| compound | symmetry | system | functional | remark | result | measured |
|---|---|---|---|---|---|---|
| CuAgCl2 | P-4m2 | - | SevenNet-0+D3(BJ) (machine-learned potential) | without LO-TO splitting | highest optical phonon frequency at Γ 235 cm⁻¹ | - |
| Cr$_7$MoN$_8$ | Cm, No. 8 | (001) in-plane biaxial strain of -0.75% | PBE | doubtful: the cells may differ in a second way, such as a distortion that only some of them made, so their differences needn't come from the stated change | density of electronic states g(E) within roughly 0.4 eV on either side of the Fermi level 0.618 states/eV per atom; strain energy E$_s$ 0.727 meV per atom; direction-averaged in-plane stress σ$_{ip}$ (positive for tension) -3.804 GPa | - |
| Nb$_4$N$_5$ | I4/m, No. 87 | (100) in-plane biaxial strain of -1.5% | PBE | - | density of electronic states g(E) within roughly 0.2 eV on either side of the Fermi level 0.214 states/eV per atom; strain energy E$_s$ 11.15 meV per atom; direction-averaged in-plane stress σ$_{ip}$ (positive for tension) -10.54 GPa | - |
| MnFe$_2$Ni$_2$ | I4mm, No. 107 | uniaxial [001] strain of -1% | PBE | - | density of electronic states g(E) within roughly 0.2 eV on either side of the Fermi level 1.261 states/eV per atom; spin polarisation near the Fermi level 4.20 %; maximum local spin moment 2.339 μ_B; strain energy E$_s$ 0.686 meV per atom; uniaxial stress (+ tensile, − compressive) -1.800 GPa | - |
| GaAlSe3 | C2/m | -1% biaxial strain in the (001) plane | PBE | - | strain energy E$_s$ 2.136 meV per atom; direction-averaged in-plane stress σ$_{ip}$ (positive for tension) -1.309 GPa | - |
| ordered Nb$_{0.5}$Ta$_{0.5}$MoS$_4$ | P$\bar{6}$m2, No. 187 | - | PBE+D3(BJ) | - | ρ$_{calc}$ 5.561 g/cm3; mean nearest-neighbour distance 2.433 Å; lattice parameter a 3.226 Å; cell length c 23.93 Å; average distance from the Ta site to its 6 nearest neighbors 2.451 Å | - |
| C15 Au$_2$Pb | - | (001) plane strained biaxially by +2%, remaining dimensions unchanged | PET-OMat-S (machine-learned potential) | - | strain energy E$_s$ 8.732 meV per atom; direction-averaged in-plane stress σ$_{ip}$ (positive for tension) 2.951 GPa | - |
| RbAgCl2 | P-3m1 | on the lattice of RbAgBr2 | PBE | - | calculated bandgap 2.40 eV | - |
| Al$_2$NP | R$\bar{3}$m, No. 166 | +1.5% [1$\bar{1}$00] uniaxial strain, lateral dimensions fixed | PBEsol | - | density of electronic states g(E) within roughly 0.2 eV on either side of the Fermi level 0.203 states/eV per atom; Fermi-surface average of v$_F$ 8.107 10⁵ m/s; strain energy E$_s$ 1.233 meV per atom; uniaxial stress (+ tensile, − compressive) 2.494 GPa | - |
| HfSnS4 | - | sheet | PBEsol+SOC | - | electron affinity χ 6.27 eV | - |
| ordered In$_{0.75}$Ga$_{0.25}$Se$_{0.75}$S$_{0.25}$ | P3m1, No. 156 | (0001) in-plane biaxial strain of -1.5% | r²SCAN+rVV10 | - | average electron effective mass 0.15 m₀ | - |
| LuAlTa$_2$O$_8$ | P2, No. 3 | - | PBE | - | reciprocal of the direction-averaged inverse hole effective mass 1.880 m₀ | - |
| NbVO4 | Cmmm | - | WC | - | calculated bandgap 0.00 eV | - |
| sulvanite Cu$_3$NbS$_4$ | - | - | MACE-MPA-0 (machine-learned potential) | - | volume 21.4 Å3/atom | volume 20.80 Å³/atom (294 K, diffraction) |
| ordered MoS$_{1.5}$Se$_{0.5}$ | P$\bar{3}$m1, No. 164 | +3% [1$\bar{1}$00]/[11$\bar{2}$0] shear strain | GFN1-xTB (tight binding) | - | calculated bandgap 0.81 eV | MoS1.5Se0.5 (alloy, P63/mmc): optical gap 1.79 eV (1 layer, photoluminescence) |
| ordered WS$_{1.5}$Se$_{0.5}$ | - | 2D sheet, +1% in-plane uniaxial strain perpendicular to the shortest lattice vector, other dimensions fixed | PBEsol | - | strain energy E$_s$ 1.183 meV per atom; uniaxial stress (tension positive) 1.430 N/m | - |
| ordered In$_{2.5}$Al$_{0.5}$As$_2$N | Pmm2, No. 25 | - | HSE06 | - | calculated bandgap 0.00 eV | - |
| wurtzite ZnS | - | - | HSE06@PBE | - | calculated lowest direct band-gap energy E$_{dir}$ 3.465 eV | band gap 3.91 eV (2H, 2 K, gap at Gamma) |
| PdNiSi | P-62m | - | r²SCAN+rVV10 | doubtful: it includes the strain energy of another functional's geometry | heat of formation -0.62 eV/atom | - |
| ordered Ta$_{0.5}$Nb$_{0.5}$As | Imm2, No. 44 | (001) in-plane biaxial strain of +0.5% | optB88-vdW | - | strain energy E$_s$ 0.797 meV per atom; direction-averaged in-plane stress σ$_{ip}$ (positive for tension) 1.463 GPa | - |
| ordered Ba$_{0.5}$Sr$_{0.5}$TiO$_3$ | Pm, No. 6 | uniaxial [010] strain of +0.75% | PBE | doubtful: the cells may differ in a second way, such as a distortion that only some of them made, so their differences needn't come from the stated change | reciprocal of the direction-averaged inverse hole effective mass 1.162 m₀ | - |
| ZnO | - | 2D sheet | PBEsol | - | VBM depth below vacuum 4.21 eV | - |
| InSb-I | - | uniaxial [111] strain of +0.5% | r²SCAN | - | strain energy E$_s$ 0.179 meV per atom; uniaxial stress (+ tensile, − compressive) 0.329 GPa | - |
| LiAgTa$_2$O$_6$ | R3, No. 146 | - | SevenNet-l3i5 (machine-learned potential) | - | lowest optical phonon frequency at Γ (imaginary shown as negative) 70.63 cm⁻¹ | - |